{"compound": "IrPtAl4", "space_group": "C2/m", "method": "HISS", "atomic volume [A^3/atom]": 14}
{"compound": "ordered LaYP₀.₅Sb₀.₅Bi", "space_group": "P2/m", "system": "under biaxial strain of -2.4% in the (100) plane", "method": "PET-MAD-S 1.6 (machine-learned potential)", "atomic volume [A^3/atom]": 31}
{"compound": "GeSbSe₃", "space_group": "R-3", "system": "-0.5% [1-100] uniaxial strain", "method": "DFT (LDA)", "atomic volume [A^3/atom]": 25}
{"compound": "ordered Ge₀.₂₅Si₀.₇₅", "space_group": "P3m1", "system": "external pressure of 8 GPa", "method": "DFT (LDA)", "atomic volume [A^3/atom]": 19}
{"compound": "CaSnTe₂", "space_group": "P4/mmm", "method": "PET-OMat-S (machine-learned potential)", "atomic volume [A^3/atom]": 33}
{"compound": "Co₈AgPd", "space_group": "C2/m", "method": "EAM (force field)", "atomic volume [A^3/atom]": 12}
{"compound": "PtAg₃", "space_group": "Pm-3m", "method": "DFT-HSE06", "atomic volume [A^3/atom]": 17}
{"compound": "ordered In₀.₇₅Al₀.₂₅As", "space_group": "R3m", "method": "SOGGA", "atomic volume [A^3/atom]": 27}
{"compound": "NaIO₃ (sodium iodate)", "space_group": "Pmn2₁", "method": "DFT-r2SCAN", "atomic volume [A^3/atom]": 18, "lab value": "NaIO3 (Pna21): volume = 14.94 Å³/atom (diffraction)"}
{"compound": "ordered Sr₀.₅Ca₀.₅F₂", "space_group": "P4/mmm", "method": "DFT-r2SCAN", "atomic volume [A^3/atom]": 15}
{"compound": "ordered Mg₀.₅Cd₀.₅Se", "space_group": "P-4m2", "system": "under biaxial strain of -3.6% in the (001) plane", "method": "DFT-PBEsol", "atomic volume [A^3/atom]": 27}
{"compound": "Co₂In₂Ge", "space_group": "P-3m1", "method": "rMS-RPBEl", "atomic volume [A^3/atom]": 16}